Computed values

## orthorhombic Fe5PdPt6 [Immm]
DFT-r2SCAN results
magnetic moment per atom: 1.57 Bohr magnetons per atom

## Sn6NO [R-3]
DFT (LDA) results
remark: doubtful: it includes the strain energy of another functional's geometry
formation enthalpy: 0.11 eV atom⁻¹

## trigonal V2WN3 [P3]
LAK results
mean density of states in a window of roughly ±0.4 eV centred on E_F: 0.585 states/eV per atom

## trigonal RbZnInCl6 [P312], on the lattice of CsZnInCl6
DFT-PBEsol results
G_H: 6.17 GPa
Hill-averaged Young's modulus: 16.04 GPa
elastic stiffness c11: 33.03 GPa
elastic stiffness c12: 13.90 GPa
elastic stiffness c13: 5.96 GPa

## MoCo [Pnma]
MACE-MPA-0 (machine-learned potential) results
G_H: 78.55 GPa
Hill-averaged Young's modulus: 211.6 GPa
Poisson's ratio (Voigt–Reuss–Hill average): 0.347
longitudinal wave velocity of the polycrystalline aggregate: 5.801 km s⁻¹
shear sound speed (polycrystalline): 2.811 km s⁻¹
elastic Debye temperature θ_D: 400.6 K

## tetragonal Mn3Co4Sn [P4/mmm]
DFT-r2SCAN results
magnetic moment per atom: 1.67 Bohr magnetons per atom

## orthorhombic Li2FeO4 [Cmcm]
mBJ results
remark: not the ground state
calculated electronic band gap: 1.43 eV

## triclinic ordered MgAs0.5P3.5 [P1], -3% uniaxial strain along [001]
DFT-HSE06 results
calculated minimum direct band gap: 1.131 eV
elastic strain energy: 6.942 meV atom⁻¹
uniaxial normal stress (compression negative): -3.663 GPa

## tetragonal ordered RbO4I0.5Br0.5 [I-4m2], at 5 GPa
HSEsol results
calculated electronic band gap: 4.61 eV

## monoclinic C5FeO5 [C2/c]
HSE06+D3 results
remark: doubtful
hole effective mass m_h* harmonically averaged over directions: 6.789 m_e

## hexagonal InN, +1.12% shear strain between [1-100] and [11-20]
optPBE-vdW results
elastic strain energy: 0.308 meV atom⁻¹
shear stress component: 0.562 GPa

## Ni2GeSi [Pmc21], +0.8% uniaxial strain along [100]
DFT-r2SCAN results
d_max from Ni to its first coordination shell: 2.750 Å

## tetragonal CO2 [P42/mnm]
rMS-RPBEl results
remark: doubtful
hole effective mass m_h* harmonically averaged over directions: 3.223 m_e

## orthorhombic SeO2 [Pmc21]
HSE06+BSE results
binding energy E_bind of the lowest momentum-direct exciton: 1.260 eV
first bright exciton energy E_X: 4.255 eV
optical absorption threshold at 10 per micron: 4.082 eV
optical reflectivity at a wavelength of 589 nm: 12.99 %
n(589 nm): 2.127
expt.: SeO2 (P42/mbc): refractive index 1.76 (at 589 nm)

## A-Ce2O3, -4.5% biaxial strain in the (11-20) plane
rVV10+SOC results
magnetic moment per atom: 0.39 Bohr magnetons per atom

## Mg2CdBr6 [C2/m]
HSE06+D3 results
m_e*: 0.37 m_e

## orthorhombic V3CP [Cmcm], +0.5% biaxial strain in the (001) plane
DFT-PBEsol results
average volume per atom: 11.1 Å³ per atom

## tetragonal TiZrBi [P4/nmm]
vdW-DF3-opt2 results
mean density of states in a window of roughly ±0.2 eV centred on E_F: 1.390 states/eV per atom

## tetragonal MnGe4S5 [I4], spins ferromagnetic
DFT-HSE06 results
magnetic moment per atom: 0.50 Bohr magnetons per atom

## rhombohedral Sc4NiPd2Zn [R-3m]
r2SCAN+rVV10 results
average volume per atom: 17.3 Å³ per atom

## orthorhombic Pd4NiCuSn2 [Pmmm], +1.5% shear strain between [010] and [001]
DFT-PBEsol results
remark: without LO-TO splitting
highest optical phonon frequency at Γ: 224 cm-1

## Ag2AuSn [P3m1], on the lattice of Ag2CuSn
DFT-PBEsol results
remark: doubtful
mean magnitude of the group velocity on the Fermi surface: 9.733 10⁵ m/s

## monoclinic Ca2ScRuO6 [C2/m]
DFT-PBEsol results
average volume per atom: 11.8 Å³ per atom

## orthorhombic C2H6IN [Pbca]
r2SCAN+D3(BJ) results
calculated electronic band gap: 2.32 eV

## rhombohedral Mg4RhPd2Ag [R-3m], +2% biaxial strain in the (0001) plane
DFT-PBEsol results
mean density of states in a window of roughly ±0.2 eV centred on E_F: 0.429 states/eV per atom
elastic strain energy: 8.135 meV atom⁻¹
average in-plane normal stress (+ tensile, − compressive): 4.048 GPa

## Ruddlesden-Popper Sr2TiO4 [I4/mmm]
PBEsol+U results
hole effective mass m_h* harmonically averaged over directions: 1.444 m_e

## orthorhombic CdNiO2 [Pmmm]
DFT-r2SCAN results
magnetic moment per atom: 0.00 Bohr magnetons per atom

## Ta2MnCuPt12 [I4/mmm]
DFT-PBEsol results
mean density of states in a window of roughly ±0.4 eV centred on E_F: 0.619 states/eV per atom
spin polarization near the Fermi level: 11.47 %
maximum local spin moment: 3.851 μB

## monoclinic Sb2O3 [P21/m], at 8 GPa
PET-OMat-S+D3(BJ) (machine-learned potential) results
average volume per atom: 14.4 Å³ per atom
expt.: Sb2O3 (Fd-3m) at ambient pressure: volume 17.34 Å³/atom (diffraction)

## trigonal ordered Hf0.25Zr0.75P [P-3m1]
DFT-r2SCAN results
lattice parameter a: 3.697 Å
c lattice constant: 25.00 Å
mass per unit volume: 6.466 g/cc
mean nearest-neighbour distance: 2.610 Å
minimum distance from P to its nearest neighbors: 2.570 Å
d_max from P to its first coordination shell: 2.731 Å

## tetragonal Fe4CoNi15 [P4/mmm], -1% uniaxial strain along [110]
SevenNet-l3i5 (machine-learned potential) results
elastic strain energy: 0.819 meV atom⁻¹
uniaxial normal stress (compression negative): -2.429 GPa

## monoclinic C8H8Br4 [P21/c], at 2 GPa
HSE06+D3(BJ) results
lowest zone-center optical phonon frequency (negative if imaginary): 36.57 cm-1